DFT-PBE gives WC-type NNb a lattice constant a of 2.960 Å, a lattice constant c of 2.881 Å, a density of 8.123 g/cm³, a mean distance to the nearest neighbour of 2.235 Å and a shortest distance between two atoms of 2.235 Å. Experimentally, it has a = 2.94, c = 2.79 Å (diffraction). Experimentally, NNb (phase not stated) has a density of 8.4 g/cm³ (298 K).